First-principles data

| formula | space group | system | method | remark | theoretical band gap [eV] | experiment |
|---|---|---|---|---|---|---|
| Ba2MgB6O12 | R-3 | - | hybrid DFT (HSE06) | - | 7.2 | optical gap 6.97 eV (single crystal, UV transmission cut-off) |
| TaVO5 | Pnma | start: r²SCAN | GW (G₀W₀@r²SCAN) | - | 4.3 | - |
| ZnAl2SiN4 | Pmn21 | start: r²SCAN | GW (G₀W₀@r²SCAN) | - | 5.8 | - |
| strontium hexafluorogermanate (SrGeF$_6$) | #84 | - | G0W0 with spin-orbit coupling | - | 11.1 | - |
| La$_2$NdCuAl$_2$O$_9$ | #165 | - | hybrid DFT (HSE06) | 4f levels left out | 2.5 | - |
| CsPrS$_2$ | #194 | - | HSEsol | 4f levels left out | 3.0 | - |
| BiIrMo$_3$O$_{12}$ | #14 | - | hybrid DFT (HSE06) | - | 2.9 | - |
| Ga$_3$AsS$_3$ | #9 | - | hybrid DFT (HSE06) | - | 2.6 | - |
| BeGaAlSiN$_4$ | #82 | - | hybrid DFT (HSE06) | - | 4.6 | - |
| LuTi$_{30}$C$_{31}$ | #148 | - | DFT-PBEsol | - | 0.0 | - |
| Ba$_2$CuTa$_3$O$_{10}$ | #123 | - | hybrid DFT (HSE06) | - | 1.5 | - |
| boron trioxide (B$_2$O$_3$) | #176 | - | GW (G₀W₀@r²SCAN) | - | 10.3 | B2O3 (phase not stated): band gap 9.0 eV |
| Ba3La2Sb3 | P63/mcm | - | DFT (r2SCAN) | - | 0.0 | - |
| beryllium silicon nitride (BeSiN$_2$) | #33 | - | hybrid DFT (HSE06) | - | 6.7 | - |
| Hf$_3$TaNi$_4$InSn$_3$ | #115 | - | DFT (r2SCAN) | - | 0.5 | - |
| SrLa2Co2ThO8 | P4/nbm | - | hybrid DFT (HSE06) | - | 3.1 | - |